First-principles data

DFT-r2SCAN gives monoclinic LiCo3O6 (C2/m, monoclinic) a calculated density of 4.77 g/cm^3, a decomposition energy (negative if stable) of 51 meV per atom and a cohesive energy per atom of 4.63 eV atom⁻¹.
DFT-r2SCAN predicts that the (201) surface of Sr2InRuO6 (C2/m) has an E_surf of 1.39 J/m2.
RPBE gives the (1 1 2) surface plane of tetragonal ThAu2Al2 (P4/nmm, tetragonal) an E_ads(O) from RPBE of -2.158 eV.
r2SCAN+rVV10 predicts that the (11-20) surface plane of trigonal ZnSnN2 (zinc tin nitride) (P3m1, trigonal) has an ionization potential (semilocal DFT) of 4.65 eV and a semi-local DFT electron affinity (EA) of 3.42 eV.
DFT-r2SCAN predicts that monoclinic Ca3CoC4 (C2/m, monoclinic) has a calculated density of 3.11 g/cm^3, a decomposition energy (negative if stable) of 94 meV per atom, a cohesive energy per atom of 5.32 eV atom⁻¹ and a N(EF) of 0.23 per eV per atom.
DFT-r2SCAN gives orthorhombic YTaN2 (Pnma, orthorhombic) a mean atomic volume of 12.5 Å3/atom.
DFT-r2SCAN predicts that the (102) surface of LaInO (P4/nmm) has an adsorption energy of intact NH3 (r²SCAN) of -0.84 eV.
DFT (LDA) gives Zn3BeSe4 (P-43m) a mean atomic volume of 20.2 Å3/atom.
DFT-r2SCAN gives rhombohedral Ca2Co3O8 (R-3m, rhombohedral) a calculated density of 4.41 g/cm^3, a decomposition energy (negative if stable) of 29 meV per atom and a cohesive energy per atom of 4.98 eV atom⁻¹.
DFT-r2SCAN predicts that a neutral O vacancy in Ba3Sc2Cr2As2O5 (I4/mmm) (O-rich) has a formation enthalpy of 5.18 eV.
r2SCAN+rVV10 predicts that monoclinic Ca15Bi32MgO64 (C2/m, monoclinic) has a magnetic moment of 0.00 μB per atom.
r2SCAN+rVV10 gives the (01-12) surface plane of rhombohedral Pt2CuSn4 (R-3m, rhombohedral) (remark: perhaps lowered by a distortion) an E_surf of 0.68 J/m2.
DFT-r2SCAN predicts that monoclinic Cr3Rh7 (C2/m, monoclinic) has a calculated density of 10.71 g/cm^3, a decomposition energy (negative if stable) of 66 meV per atom, a cohesive energy per atom of 4.94 eV atom⁻¹ and a N(EF) of 1.06 per eV per atom.
DFT-r2SCAN gives triclinic Pb16Zr12Ti3OsO48 (P1, triclinic) (remark: the magnetic order is undecided) a magnetic moment of 0.03 μB per atom.
DFT-r2SCAN gives beta-magnesium molybdate a mean atomic volume of 13.4 Å3/atom. In the lab, it shows a volume of 13.23 Å³/atom (293 K, diffraction).
DFT-r2SCAN gives the (1 0 0) surface plane of cubic K3BiO3 (I-43m, cubic) an E_surf of 0.19 J/m2.
GW (G0W0@r2SCAN) predicts that GaAl2N3 (Cm) (start: r²SCAN) has a calculated bandgap energy of 5.27 eV. Measurements on GaAl2N3 (alloy, P63mc) find a band gap of 4.87 eV (film, optical transmittance and reflectance).
DFT-r2SCAN predicts that monoclinic TbTiO3Cl (C2/m, monoclinic) has an E_form of -3.43 eV atom⁻¹.
DFT-r2SCAN predicts that the (1 1 0) surface plane of tetragonal UAu4 (I4/m, tetragonal) has an adsorption energy of intact H2O (r²SCAN) of -0.65 eV.
DFT-r2SCAN predicts that hexagonal Sr2PdGa3 (P-6m2, hexagonal) has an E_form of -0.63 eV atom⁻¹.
DFT-HSE06 predicts that orthorhombic CaSiO3 (calcium metasilicate) (Imma, orthorhombic) has a mean atomic volume of 9.1 Å3/atom. In the lab, CaSiO3 (P-1) shows a volume of 13.36 Å³/atom (diffraction).
r2SCAN+rVV10 predicts that the (11-20) surface plane of rhombohedral Sb2SiTe4 (R3m, rhombohedral) has an E_surf of 0.48 J/m2.
HSEsol predicts that monoclinic Ba15Zr4Ti12SnO48 (Cm, monoclinic) has a calculated Eg (with SOC) of 3.12 eV, a calculated density of 6.22 g/cm^3 and a decomposition energy (negative if stable) of 18 meV per atom.
r2SCAN, with faces that a learned potential relaxed and DFT didn't gives InGa2AlO6 (C2/c) an energy of formation of a 5 nm nanocrystal based on surface slabs optimised with an ML potential instead of DFT of -2.176 eV atom⁻¹.